| Formula | Space group | Case | Functional | Remark | Result | experimental value |
|---|---|---|---|---|---|---|
| InGeTe3 | #148 | - | DFT-LDA | - | electron band mass 0.08 mₑ | - |
| (010) ordered Zr0.5Ti1.5N surface | #38 | 13.9 Å thin film | r2SCAN meta-GGA | - | surface formation energy 2.25 J m-2 | - |
| KAg2VO4 | I-42m | - | MACE-MPA-0+D3(BJ) (machine-learned potential) | - | mean atomic volume 15.4 Å^3/atom | - |
| MoAl5 | #182 | antimony atom occupying an aluminum lattice site (Sb_Al) (site 1 of 3), 1 in every 30 substituted | r2SCAN-L | - | density of states within about 0.4 eV of the Fermi energy 0.232 states/eV per atom | - |
| HfMoSn2Se8 | #12 | - | optB88-vdW | - | net magnetization 0.11 Bohr magnetons per atom | - |
| TaNb8 | - | film with its surfaces parallel to the (100) planes, ca. 10 Å thick, outermost niobium exchanged for vanadium | HSE06 hybrid DFT | - | calculated electronic band gap 0.00 eV | - |
| Al2SiGeO6 | P31m | - | DFT-LDA | - | directionally averaged hole effective mass (harmonic mean) 0.762 mₑ; alloy formation enthalpy from the P-31m parent compounds AlGeO3 and AlSiO3 -12.45 meV atom⁻¹ | - |
| NiAg4Al5 | #6 | neutral vacant aluminum site (Va_Al) (site 4 of 5), 40-atom cell, μi = μi(pure element) | GGA-PBEsol | - | formation energy 0.70 eV | - |
| SnGe6Se3Te4 | #8 | copper atom occupying a tin lattice site (Cu_Sn), 1 in every 4 substituted | GGA-PBEsol | - | lattice parameter along the a axis 7.295 Å; cell length b 4.053 Å; length of lattice vector c 23.61 Å; ⟨dNN⟩ (dopant site, 6-fold coordination) 2.926 Å; relative change in volume per atom -0.898 % | - |
| Ta2VO6 | #12 | - | DFT-LDA | - | net magnetization 0.33 Bohr magnetons per atom | - |
| La3Pt3InSn2 | Amm2 | - | HSE06 hybrid DFT | - | density of states within about 0.4 eV of the Fermi energy 0.314 states/eV per atom | - |
| (010) RuCrO4 surface | #65 | 9.6 Å thin film | r2SCAN meta-GGA | doubtful | mean nearest-neighbour distance 1.885 Å; film thickness measured between the outermost atomic centers 8.965 Å; minimum interatomic distance 1.794 Å | - |
| NiCuZnAl | F-43m | (110) surface, 6.1 Å film | PET-OMat-S (machine-learned potential) | - | surface formation energy 1.29 J m-2 | - |
| Ba3Ga4Si2 | #12 | - | HSE06 hybrid DFT | doubtful: it includes the strain energy of another functional's geometry | formation energy per atom -0.52 eV per atom | - |
| Ta3V8Au | #156 | scandium atom occupying a tantalum lattice site (Sc_Ta) (next to 3 Au, 1 Ta and 12 V), with 11.1% scandium | HSE06 hybrid DFT | - | density of states within about 0.4 eV of the Fermi energy 0.649 states/eV per atom | - |
| (11-20) ordered Cd0.25Zn0.75Te surface | #160 | 8.7 Å thin film | HISS | - | VBM depth below vacuum 6.02 eV | - |
| Ir3Co | #166 | - | HSE06 hybrid DFT | - | calculated electronic band gap 0.00 eV | - |
| LaRhPdP2 | - | (100) film, about 8 Å thick (on the ordered crystal's own axes) | HSE06 hybrid DFT | - | work function 4.09 eV | - |
| ordered Ba0.5Sr0.5MgIn3 | #21 | - | r2SCAN+D3(BJ) | - | formation energy per atom -0.47 eV per atom | - |
| L21 NbRu2Al | - | vanadium atom occupying a ruthenium lattice site, 1 in every 16 substituted | r2SCAN+rVV10 | - | substitution energy E_sub 1.12 eV | - |
| Hf8Co4CuRh3 | I4/mmm | - | r2SCAN meta-GGA | - | mean atomic volume 16.4 Å^3/atom | - |
| (11-20) NiAgCu2 surface | #160 | 5.3 Å thin film | HSE06 hybrid DFT | - | density of states within about 0.2 eV of the Fermi energy 0.267 states/eV per atom; maximum spin magnetic moment on a single atom 1.025 μ_B | - |
| Sr2Ni4AlGe3 | #115 | neutral vacant germanium site (Va_Ge) (4-fold site), 30-atom cell, μi = μi(pure element) | mBEEF | doubtful: it includes the strain energy of another functional's geometry | formation energy 2.70 eV | - |
| silver aluminium sulfide | #166 | - | PET-OMat-S+D3(BJ) (machine-learned potential) | - | mean atomic volume 19.3 Å^3/atom | AgAlS2 (P3m1): volume 18.14 Å³/atom (diffraction) |
| Y3PdIn2Al3 | #157 | - | r2SCAN meta-GGA | - | density of states within about 0.4 eV of the Fermi energy 0.301 states/eV per atom | - |
| Au2Cu3InSn6 | #148 | neutral indium-on-gold antisite (In_Au), 24 atoms per supercell | HSE06 hybrid DFT | - | density of states within about 0.4 eV of the Fermi energy 0.337 states/eV per atom | - |
| FeOs3In12 | Amm2 | - | GGA-PBEsol | doubtful: the gap is so narrow that the bands may be inverted | electron band mass 0.83 mₑ | - |
| (101) Rb2PoCl6 surface | #87 | 17.9 Å thin film | r2SCAN meta-GGA | - | calculated electronic band gap 3.64 eV | - |
| (110) full-Heusler FeCo2Ga surface | - | 6.0 Å thin film | PBEsol+DMFT | - | largest long-lived d-shell local moment in the paramagnetic state 2.598 μ_B; largest instantaneous d-shell magnetic moment 2.797 μ_B | - |
| TaSn3S8 | C2/m | As substituting for S (site 3 of 4), 1 in 24 | r2SCAN+SOC | - | density of states within about 0.4 eV of the Fermi energy 0.159 states/eV per atom | - |
| La2PdNiCu | P21/m | (001) surface, 14.0 Å film | GGA-PBEsol | - | surface formation energy 1.09 J m-2 | - |
| ScHfIr2 | #123 | silver atom occupying an iridium lattice site (Ag_Ir), 1 in every 16 substituted | TM | - | density of states within about 0.4 eV of the Fermi energy 0.588 states/eV per atom | - |